orthorhombic Cu2IrAg intermetallic (#47), using the Ru2IrAg cell parameters by r²SCAN -> mean NN distance 2.590 Å, ⟨dNN⟩ (Cu site, 12-fold coordination) 2.746 Å
trigonal As2 Bi1 Y3 (#164) by OFR2 -> ΔEf -1.48 eV atom⁻¹
tetragonal RuRh4Ga5 intermetallic (#123) by optB88-vdW -> DOS within ~0.2 eV of EF 0.281 states/eV per atom
CdHg3O4 (Pm-3m) by r²SCAN -> DOS within ~0.4 eV of EF 0.266 states/eV per atom, largest normal-mode wavenumber at the simulation cell's Brillouin-zone center 337.1 cm-1
orthorhombic vanadium molybdenum nitride (VMoN2) (#38) by HSE (remark: doubtful: it includes the strain energy of another functional's geometry) -> ΔEf -0.81 eV atom⁻¹
rhombohedral Cl1 Cs1 I6 (#166) by GGA-PBEsol -> electron effective mass m* 0.30 m_0
rhombohedral lanthanum carbide (La5C) (#166) by r²SCAN -> volume per atom 32.9 A^3/atom
tetragonal Cu1 F1 Se1 Sr1 (#129) by LDA -> calculated direct band gap 1.385 eV; vs expt.: Cu1 F1 Se1 Sr1 (P4/nmm): optical gap 2.8 eV (at an unstated temperature, by optical transmission, on a film)